With DFT (r2SCAN), we obtain for NiPdTe [P4/nmm, no. 129] a magnetization M of 0.00 Bohr magnetons per atom.
With DFT (r2SCAN), we obtain for Rb13O7 [Imm2, no. 44] a formation energy from the elements of -1.03 eV atom⁻¹.
With DFT (PBE), we obtain for Sr3SeCl4 [P21/m] a formation energy from the elements of -2.39 eV atom⁻¹.
Calculations on VRe2 [I4/mmm, no. 139] with DFT (r2SCAN) yield a bulk elastic modulus of 333 GPa.
Calculations on CaNiO3 [Pnma, no. 62] with r2SCAN+U yield a formation energy from the elements of -1.83 eV atom⁻¹.
With r2SCAN+U, we obtain for CrF4 [P21/c, no. 14] a current spin polarization P (maximized over direction) of 0.0 %, a largest altermagnetic band splitting of 0.00 eV, an average altermagnetic spin splitting of 0.000 eV and a stabilization energy of the best altermagnetic state over the best non-altermagnetic state of -0.2 meV per magnetic atom.
With DFT (r2SCAN), we obtain for KBiO2 [P3121, no. 152] a magnetization M of 0.00 Bohr magnetons per atom.
Calculations on Cu2ZnO4 [Fd-3m, no. 227] (non-spin-polarized) with DFT (r2SCAN) yield a formation energy from the elements of -0.79 eV atom⁻¹.
With DFT (PBE), we obtain for InZr2F9 [P-3m1] an average volume per atom of 22.8 Å³ per atom.
Calculations on KLi2NbO4 [Ama2, no. 40] with DFT (r2SCAN) yield a volumetric mass density of 3.08 g/cm^3 and an E_coh of 5.21 eV atom⁻¹.
With DFT (PBE), we obtain for spinel MgRh2O4 [Fd-3m, no. 227] a magnetization M of 0.00 Bohr magnetons per atom.
With DFT (PBE), we obtain for CaPtSi [P63/mmc, no. 194] a formation energy from the elements of -0.93 eV atom⁻¹.
Calculations on PbZrS3 [Pnma, no. 62] with DFT (PBE) yield an average volume per atom of 25.2 Å³ per atom. Experiment gives it a volume of 23.63 Å³/atom (diffraction).
Calculations on CuFeCl4 [P-42c, no. 112] with DFT (r2SCAN) yield a largest local moment of 3.71 Bohr magnetons, a magnetization of 0.00 T and an energy gain of the FM state over the most stable alternative spin configuration of -1 meV per magnetic atom.
Calculations on tetragonal spinel MnV2O4 [I41/a, no. 88] with r2SCAN+U yield a volumetric mass density of 4.72 g/cm^3 and a decomposition energy (negative if stable) of -65 meV atom⁻¹. Experimentally, MnV2O4 (cubic spinel, Fd-3m) has a density of 4.76 g/cm³ (pycnometry).
Calculations on wurtzite MgTe with DFT (r2SCAN) yield an electronic dielectric permittivity ε_el (r2SCAN meta-GGA) of 4.95.